Calculated properties

tetragonal CoLa2O4 [No. 139], spins ferromagnetic / DFT (PBE) / energy of formation -2.64 eV/atom
fluorite PrO2 [No. 225], at 4 GPa / HSE03 / largest spin moment on one atom 1.255 μB; vs lab value: PrO2 (Fm-3m) at ambient pressure: ordered moment = 0.6 μB (for Pr, low temperature, approximate value)
Sr3ZrMoO7 [I4mm] / DFT (PBE) / energy of formation -2.81 eV/atom
Hf3P2S3 [No. 189], +1.2% uniaxial strain along [11-20] / DFT (PBEsol) / mean transverse strain -0.338 %
AuNaC2N2 [No. 148], +1% biaxial strain in the (0001) plane / r2SCAN meta-GGA / energy relative to the unstrained cell 0.204 meV/atom / mean in-plane stress, positive in tension 0.326 GPa
Pt2Mo-type Ni2V [No. 71], -2% uniaxial strain along [100] / PET-OMAD-S (machine-learned potential) / volume 10.9 Å³/atom; vs lab value: unstrained Ni2V (Immm): volume = 11.57 Å³/atom (diffraction)
ordered W0.5Mo0.5Si2 [No. 3], +1.5% biaxial strain in the (001) plane / PET-OMat-S (machine-learned potential) / energy relative to the unstrained cell 6.229 meV/atom / mean in-plane stress, positive in tension 4.693 GPa
ordered Ba0.5Ca0.5TiO3 [No. 123], +0.8% uniaxial strain along [110] / DFT (PBE) / volume 12.4 Å³/atom
ordered Zr0.5Ti0.5O2 [No. 119], +2% biaxial strain in the (001) plane / GW (G0W0 from PBEsol) / calculated band gap 3.75 eV; vs lab value: unstrained Zr0.5Ti0.5O2 (alloy, Pbcn): band gap = 3.65 eV (diffuse reflectance at room temperature)
tungsten selenide WSe3 [No. 113] / DFT (PBE) / density 4.005 g/cm³ / mean distance to the nearest neighbour 2.310 Å / lattice constant a 13.25 Å / lattice constant c 3.974 Å / mean distance from the Se site to its first shell of neighbours 2.861 Å
scandium indium gallium nitride ScInGaN3 [No. 156] / DFT (PBE) / hole mass (harmonic mean over directions) 0.675 m_e
Sr2TiSnO6 [P4/mmm] / B3LYP / calculated smallest direct gap 4.922 eV
antifluorite Li2Te / MACE-MPA-0 (machine-learned potential) / lowest optical phonon at the zone centre (negative if imaginary) 251.2 cm⁻¹
WVN2 [P3m1] / DFT-LDA / density of states within about 0.2 eV of the Fermi level 0.803 states/eV per atom / mean Fermi velocity 2.023 10⁵ m/s
ordered Si0.5Sn0.5 [No. 187] / DFT (PBE) / bulk modulus 55 GPa
tin lead silicide Sn2PbSi [No. 160] / r2SCAN meta-GGA / volume 32.7 Å³/atom
tungsten titanium carbide WTiC [No. 33] / DFT (PBE) / volume 12.6 Å³/atom
Hf2SnO6 [P-3m1] / r2SCAN meta-GGA / calculated smallest direct gap 3.707 eV
In3AsSb2 [I-4m2], +1.5% biaxial strain in the (001) plane / DFT (PBEsol) / strain normal to the (001) plane -1.739 %
barium titanium tin oxide Ba2TiSnO6 [No. 123], -2.4% biaxial strain in the (100) plane / r2SCAN meta-GGA / volume 13.0 Å³/atom
YZn4Al8 [I4/mmm] / PET-OMat-S (machine-learned potential) / energy of formation -0.10 eV/atom
ordered Li2Sn0.5Si0.5Sb2 [No. 38] / DFT (PBEsol) / density 4.685 g/cm³ / mean distance to the nearest neighbour 2.711 Å / lattice constant a 14.34 Å / lattice constant b 3.134 Å / lattice constant c 10.43 Å / mean distance from the Sb site to its first shell of neighbours 2.902 Å
rutile GeO2 / rSCAN / mean electron mass 0.25 m_e
trigonal Se / TPSS / volume 27.9 Å³/atom; vs lab value: volume = 27.26 Å³/atom (diffraction)